AsGaIn5P5 in Pmm2, orthorhombic, at the lattice parameters of In5GaP5Sb | TASK | computed lowest direct bandgap: 1.309 eV
diamond (C), -1.2% biaxial strain parallel to (110) | CAM-B3LYP | computed lowest direct bandgap: 10.03 eV | energy relative to the unstrained structure: 7.009 meV/atom | mean in-plane stress (negative in compression): -16.57 GPa; vs lab value: unstrained C (Fd-3m): smallest direct gap = 7.3 eV (ultraviolet reflectance with Kramers-Kronig analysis)
CdHgSe2 in R3m, rhombohedral, at the lattice parameters of HgZnSe2 | hybrid DFT (HSE06) | computed lowest direct bandgap: 0.643 eV
chalcopyrite As2GeZn in I-42d, tetragonal | hybrid DFT (HSE06) | computed lowest direct bandgap: 0.972 eV; vs lab value: band gap = 1.15 eV
Sr2SiO4 in Fddd | hybrid DFT (HSE06) | computed lowest direct bandgap: 5.929 eV
CuLuS2 in R-3m | CAM-B3LYP | computed lowest direct bandgap: 5.815 eV
BeCd3S3Te in R3m, rhombohedral, at the lattice parameters of BeHg3TeS3 | DFT (LDA) | computed lowest direct bandgap: 0.931 eV
MgO3Si in C2/m, monoclinic, +2.4% biaxial strain parallel to (001) | DD-RSH-CAM | computed lowest direct bandgap: 8.727 eV; vs lab value: unstrained MgO3Si (enstatite, Pbca): band gap = 8.8 eV (300 K, normal-incidence specular reflectance)
Cs2S3TeY2 in P3m1, trigonal, (0001) in-plane biaxial strain of -4.5%, no out-of-plane cell relaxation | DD-RSH-CAM | computed lowest direct bandgap: 2.416 eV
PbSe2Te2Zn3 in Cm, monoclinic | DD-r²SCANH | computed lowest direct bandgap: 2.219 eV
B3Ca4LaO10 in Cm, monoclinic, external pressure of 7.5 GPa | GW (G0W0@HSE06) | computed lowest direct bandgap: 7.284 eV
Pb5SrTe6 in C2/m, monoclinic | r²SCAN0 | computed lowest direct bandgap: 2.362 eV
Ba4S2SeTe in Pmmm, orthorhombic, +1% strain applied along the [001] axis | hybrid DFT (HSE06) | computed lowest direct bandgap: 2.647 eV
CsNa2Bi in Pmmn, -1% uniaxial strain along [010] | DFT (r2SCAN) | computed lowest direct bandgap: 0.415 eV
ZrGe2O6 in P-31m, +6.75% shear strain between [11-20] and [0001] | HISS+SOC | computed lowest direct bandgap: 6.193 eV
S2SbTe in P1, triclinic, at the lattice parameters of AsTeS2 | evGW@r²SCAN | computed lowest direct bandgap: 1.224 eV
HgS2Sn in P3m1, trigonal, +1% strain applied along the [11-20] axis | DFT-PBEsol (remark: doubtful: it relaxed to a cell whose proportions differ from the given one's by over 8%) | computed lowest direct bandgap: 0.968 eV
AgAl2CuTe4 in I-4, tetragonal, (100) in-plane biaxial strain of +3%, no out-of-plane cell relaxation | CAM-B3LYP | computed lowest direct bandgap: 4.223 eV
open-framework Si (Si24) in Cmcm, orthorhombic, +0.5% biaxial strain parallel to (010) | hybrid DFT (HSE06) | computed lowest direct bandgap: 1.091 eV | energy relative to the unstrained structure: 0.614 meV/atom | mean in-plane stress (negative in compression): 0.905 GPa; vs lab value: unstrained Si (Cmcm): smallest direct gap = 1.39 eV (powder, optical absorption edge)
MgO6RuSi2 in C2/m, monoclinic | hybrid DFT (HSE06) | computed lowest direct bandgap: 3.047 eV | mh* (harmonic average over directions): 2.328 m_e
GeSi7 in Pmm2, orthorhombic, +3% strain applied along the [001] axis | DFT (r2SCAN) | computed lowest direct bandgap: 1.010 eV
S2Se3Zn5 in Imm2, orthorhombic, under uniaxial strain of +2.4% in the [010] direction, other dimensions fixed | r²SCAN+D3(BJ)-ATM+SOC | computed lowest direct bandgap: 1.875 eV; vs lab value: ZnS0.4Se0.6 (alloy, F-43m): band gap = 2.83 eV (film, optical transmittance)
BrCsF2Sn in Cm, monoclinic, -1.5% strain applied along the [010] axis | hybrid DFT (HSE06) | computed lowest direct bandgap: 3.793 eV
Cu2Se3Si in Imm2, orthorhombic, at the lattice parameters of Cu2SiS3 | DFT (r2SCAN) (remark: doubtful: the gap is so narrow that the bands may be crossed or inverted) | computed lowest direct bandgap: 0.196 eV
Ag2CsF3 in Immm, orthorhombic | hybrid DFT (HSE06) | computed lowest direct bandgap: 3.274 eV
LuOPZn in R-3m, rhombohedral, at the lattice parameters of LaZnPO | SCAN+rVV10 | computed lowest direct bandgap: 0.979 eV
M'-O4TaY, strained +4.5% in shear between [010] and [100] | sX-LDA | computed lowest direct bandgap: 5.709 eV; vs lab value: unstrained O4TaY (C2/c): optical gap = 5.0 eV (single crystal, absorption edge from Tauc plots of polarized transmittance)
O2Pb in C2/m, monoclinic | hybrid DFT (HSE06) | computed lowest direct bandgap: 1.086 eV
AuBrCs2 in R-3m, rhombohedral, at the lattice parameters of Cs2AuCl | B1WC | computed lowest direct bandgap: 3.984 eV
Al2InN4Sc in R3m, rhombohedral, +1.5% biaxial strain parallel to (0001) | revTPSS | computed lowest direct bandgap: 2.464 eV
Cl6CsNa2Rh in R-3, rhombohedral, external pressure of 6 GPa | MN12-SX | computed lowest direct bandgap: 4.372 eV
ZnMoN2 in P63/mmc | TM | computed lowest direct bandgap: 1.563 eV